Calculated properties

Crystal; Symmetry; Case; Theory; Remark; Result; experiment
Rb3Sb2Cl9; Pnma; -; r2SCAN+rVV10; -; "D_calc 3.19 g/cm3; E_compound − E_competing phases 8 meV atom⁻¹; cohesive energy 3.07 eV/atom"; -
TiV8W3; P3m1; -; DFT (r2SCAN); -; E_form -0.04 eV/atom; -
orthorhombic As₂PtRb₂; Cmcm; -; r2SCAN+rVV10; -; volume 29.9 Å³ per atom; -
orthorhombic CFe₂SiY; Cmcm; -; r2SCAN+rVV10; -; net spin moment 0.00 μ_B/atom; -
HfSnO4; Cmmm; carriers: electrons; hybrid DFT (HSE06); -; minimum direct CB1–CB2 splitting near the CBM (HSE06, up to 5 eV) 2.09 eV; -
B2 ScRh; Pm-3m; -; r2SCAN+rVV10; -; E_form -1.06 eV/atom; formation enthalpy -189 kJ/mol, or -0.979 eV/atom
orthorhombic FeGe₃Mn₂; Cmmm; Pᵢ; DFT (r2SCAN); with one Ge atom pushed out of its site; relaxation volume of one P interstitial 2.6 Å³; -
CrFe3; Pm-3m; -; DFT (r2SCAN); -; net spin moment 0.96 μ_B/atom; -
D019 Fe₃Sn; P6₃/mmc; -; DFT (r2SCAN); -; net spin moment 2.00 μ_B/atom; net moment 1.7 μB/atom (at 2 K, by SQUID magnetometry, on a single crystal)
rhombohedral calcium zirconate (CaZrO₃); R3c; ion: Cu, by: interstitial, directions: 1; HSE06 (on a learned potential's structures, which DFT didn't relax again where its forces were small, with any size correction from that potential's own relaxations, and in HSE06's lattice); -; HSE06-calculated migration energy Em of Cu_i along the easiest route 0.869 eV; -
tetragonal Al₂O₆Se; P4₂/mnm; -; hybrid DFT (HSE06); -; "calculated Eg (direct) 3.49 eV; calculated band gap including spin-orbit coupling 3.50 eV"; -
orthorhombic H₆HfRu₂Zr; Amm2; -; DFT (r2SCAN); -; E_form -0.44 eV/atom; -
cubic As₇Ga₈Sb; F4̄3m; (110)-oriented surface; the study of adsorption in HSE06+D4 (starting from r2SCAN's structures); on one of two sides that nearly tie; "energy of adsorption of oxygen from D4-corrected HSE06 1.01 eV; energy of adsorption of sulfur from D4-corrected HSE06 -0.15 eV; oxygen adsorption energy minus sulfur adsorption energy using HSE06 with the D4 dispersion correction 1.162 eV"; -
triclinic La₂Sn₃; P1̄; -; DFT (r2SCAN); -; calculated band gap 0.00 eV; -
Lu2Pt; Pnma; (010) surface; DFT (r2SCAN); -; work function Φ 3.34 eV; -
orthorhombic GeN₄Pr₆; Cmcm; -; DFT (r2SCAN); -; E_form -1.29 eV/atom; -
Ir7Pt; Fm-3m; (110) surface; DFT (r2SCAN); -; surface energy 2.81 J/m^2; -
orthorhombic Ca₂MoO₄; Pbca; -; r2SCAN+U+rVV10; -; net spin moment 0.00 μ_B/atom; -
monoclinic titanium(IV) carbonate (Ti(CO₃)₂); P2₁/c; -; the study of doping limits (r2SCAN, against HSE06's band edges); -; depth of the n-type pinning level below the bottom of the conduction band -0.61 eV; -
rhombohedral Pd₃Te₈; R3̄; -; DFT (r2SCAN); -; calculated band gap 0.00 eV; -
orthorhombic arsenic dioxide (AsO₂); Pnma; -; DD-r2SCANH with spin-orbit coupling; -; bandgap difference (lowest direct − fundamental, DD-r2SCANH) 0.23 eV; -
monoclinic Ag₂GeHgS₂Te₂; C2; Cu_Hg; the study of a defect (r2SCAN+rVV10, against HSE06's band edges); -; E_f(defect) at EF = (EV + EC)/2 for the most favorable chemical potentials 0.47 eV; -
B2 MnNi; -; Bᵢ; DFT (r2SCAN); for that concentration alone; interstitial boron binding energy -1.62 eV; -
YMnGa; Pnma; -; DFT (r2SCAN); -; "D_calc 5.76 g/cm3; E_compound − E_competing phases -1 meV atom⁻¹; cohesive energy 3.91 eV/atom; N(EF) 0.31 per eV per atom"; -